r2SCAN+D3(BJ) run on PbGa₂Br₆ (R3), -1.5% biaxial strain in the (0001) plane finished: volume = 32.7 A^3/atom
HISS run on NiHg (Pm3̄m), -0.75% biaxial strain in the (001) plane finished: volume = 14.9 A^3/atom [expt.: unstrained NiHg (P4/mmm): volume = 13.99 Å³/atom (diffraction)]
hybrid DFT (HSE06) run on Ag₄Sc (I4/m) finished: volume = 18.1 A^3/atom [expt.: volume = 17.58 Å³/atom (diffraction)]
r2SCAN+D3(BJ)-ATM run on Ca₄Cl₃FAt₄ (I4̄2m) finished: volume = 30.3 A^3/atom
hybrid DFT (HSE06) run on PbHf₃O₈ (Immm) finished: volume = 12.7 A^3/atom
DFT (PBEsol) run on Ga₃InCo₂Fe (C2/m) (remark: doubtful) finished: volume = 13.8 A^3/atom
PET-OMat-S (machine-learned potential) run on RhKTe₂ (P3̄m1) finished: volume = 28.8 A^3/atom
hybrid DFT (HSE06) run on Ba-I, +3% biaxial strain in the (001) plane finished: volume = 68.7 A^3/atom [expt.: unstrained Ba (Im-3m): volume = 62.50 Å³/atom (5 K, diffraction)]
HSE06+D3(BJ) run on BiPTe₂Br₂ (Pm) finished: volume = 29.6 A^3/atom
hybrid DFT (HSE06) run on NiAs-type ScTe, -1% biaxial strain in the (11-20) plane finished: volume = 25.1 A^3/atom
r2SCAN+D3(BJ) run on Mo₂TiSb (P4₂/mmc) finished: volume = 16.3 A^3/atom
hybrid DFT (HSE06) run on hexagonal ZrO (P-62m) finished: volume = 12.7 A^3/atom [expt.: ZrO (Fm-3m): volume = 12.33 Å³/atom (diffraction)]
DFT (r2SCAN) run on Hf2Nb2In (I4/mmm) finished: volume = 20.3 A^3/atom
DFT (PBEsol) run on Al3PAs2 (I-4m2), -1% biaxial strain in the (001) plane finished: volume = 21.8 A^3/atom
DFT (r2SCAN) run on Ag2AuTeSe3Br (Cm) finished: volume = 28.1 A^3/atom
DFT (PBEsol) run on CdZn3S2Te2 (Pm) finished: volume = 24.8 A^3/atom